## Y4FeSb (space group C2/c, No. 15)
r2SCAN results
V_zz at the Fe nucleus: 1.24 ×10²¹ V/m²
EFG asymmetry (Fe): 0.19
V_zz at the Sb nucleus: 10.6 ×10²¹ V/m²
EFG asymmetry (Sb): 0.01
Sb NQCC (absolute value): 140 MHz
max. NQR freq. (Sb): 41.9 MHz

## LaCu4Si2 (space group Cmmm)
r2SCAN results
reflectance at 450 nm: 49 %
reflectance at 550 nm: 49 %
reflectance at 633 nm: 51 %
reflectance at 650 nm: 51 %

## SrCaGe4 (space group F-43m, No. 216)
r2SCAN results
formation enthalpy: -0.4 eV per atom

## GaCmO3 (space group Pnma, No. 62)
r2SCAN results
formation enthalpy: -2.8 eV per atom

## Ti2Ni3Al (space group P4/mmm)
r2SCAN results
volume-normalised absorption cross-section of a small spherical particle in water over 400–700 nm: 12 μm²/μm³
volume-normalised absorption cross-section of a small spherical particle in water over 700–1350 nm: 9.3 μm²/μm³

## Hf2TiNi2Pd2As4 (space group Pm, No. 6)
r2SCAN results
formation enthalpy: -0.8 eV per atom

## MgPt7Bi2P2 (space group I4/mmm, No. 139)
r2SCAN results
bulk resistivity times mean free path along the axis where the product is largest: 26.8 ×10⁻¹⁶ Ω m²

## La2Pt4ZnSi3 (space group P-4m2)
r2SCAN results
average atomic basin volume of lanthanum from Bader analysis: 20.2 Å^3
average atomic basin volume of platinum from Bader analysis: 23.2 Å^3
average atomic basin volume of zinc from Bader analysis: 12.4 Å^3
average atomic basin volume of silicon from Bader analysis: 13.0 Å^3

## Pr2Ni12P7 (space group P-6, No. 174)
r2SCAN results
atomic volume: 13 A^3/atom

## RbLiBi2Mo4O16 (space group C2/c, No. 15)
r2SCAN shifted to the HSE06 gap results
refractive index n_b at 589 nm: 2.25
refractive index at 589 nm at 18° to the c axis: 2.26
n (λ = 589 nm, E at 21° to a): 2.32

## Fe4OF7 (space group Cm)
HSE06 results
max. abs. magnetic moment per Fe atom (within atomic spheres): 3.85 Bohr magnetons
max. abs. magnetic moment per O atom (within atomic spheres): 0.17 Bohr magnetons

## ScRuSn2 (space group I4/mmm, No. 139)
r2SCAN results
ε_2 at 0.5 eV excluding the intraband (Drude) term: 79
ε_2 at 0.75 eV excluding the intraband (Drude) term: 55
ε_2 at 1 eV excluding the intraband (Drude) term: 39
ε_2 at 1.25 eV excluding the intraband (Drude) term: 33
ε_2 at 1.5 eV excluding the intraband (Drude) term: 31
ε_2 at 2 eV excluding the intraband (Drude) term: 23

## BaSrCaAu2 (space group C2/m, No. 12)
r2SCAN results
reflectance at 450 nm: 60 %
reflectance at 550 nm: 67 %
reflectance at 633 nm: 68 %
reflectance at 650 nm: 68 %

## Y3C (space group Immm, No. 71)
r2SCAN+rVV10 results
elastic constant C44: 48.2 GPa
elastic constant C55: 16.0 GPa
elastic constant C66: 48.2 GPa

## Na3Cu(NO3)(P2O7)·3H2O (space group P21/m, No. 11)
r2SCAN results
atomic volume: 11 A^3/atom
observed: volume 10.88 Å³/atom (150 K, diffraction)

## Zr2RhAl3 (space group P63/mmc, No. 194)
r2SCAN results
ω_p: 3.04 eV
root-mean-square Fermi velocity: 3.08 ×10⁵ m/s
product of resistivity and mean free path: 18.0 ×10⁻¹⁶ Ω m²
lowest free-carrier plasma energy: 2.51 eV
ω_p,max: 3.90 eV
resistivity–mean free path product along the best axis: 11.6 ×10⁻¹⁶ Ω m²

## SnTe2 (space group I4/mmm)
r2SCAN+rVV10 results
volume-normalised absorption cross-section of a small spherical particle in water over 400–700 nm: 7.9 μm²/μm³
volume-normalised absorption cross-section of a small spherical particle in water over 700–1350 nm: 3.9 μm²/μm³

## Fr2RbSbBr6 (space group Fm-3m), 121Sb Mössbauer spectrum
r2SCAN+rVV10 results
Sb Mössbauer shift δ (w.r.t. InSb): -10.06 mm/s
electric quadrupole interaction parameter eQV_zz for antimony: 0.00 mm/s

## BaAlBO4 (space group Cm, No. 8)
r2SCAN results
E above hull: 26 meV atom⁻¹
cohesive energy: 6.40 eV per atom
calculated density: 4.19 g/cc

## C8H12FeKN8 (space group C2/c)
r2SCAN+rVV10 results
average atomic basin volume of potassium from Bader analysis: 21.1 Å^3
average atomic basin volume of iron from Bader analysis: 7.8 Å^3
average atomic basin volume of carbon from Bader analysis: 10.5 Å^3
average atomic basin volume of nitrogen from Bader analysis: 19.6 Å^3
average atomic basin volume of hydrogen from Bader analysis: 4.6 Å^3

## Na2Rh2ZrO6 (space group C2/m, No. 12)
r2SCAN results
formation enthalpy: -1.9 eV per atom

## YTaON2 (space group Pnma)
r2SCAN with spin–orbit coupling results
valence-band spin-splitting energy: 0.00 meV
VB spin-splitting coefficient α: 0.00 eV Å
spin-orbit split-off energy of the conduction band: 0.19 eV
spin splitting of the conduction band: 0.00 meV
spin-splitting parameter α of the conduction band: 0.00 eV Å

## MgCrAu6 (space group P4/mmm)
r2SCAN results
chromium 3d density of states at the Fermi energy per eV per chromium atom: 0.42
gold 5d density of states at the Fermi energy per eV per gold atom: 0.094

## Ba2HCl3 (space group Ibam, No. 72)
r2SCAN+rVV10 results
splitting of the top two valence bands: 0.03 eV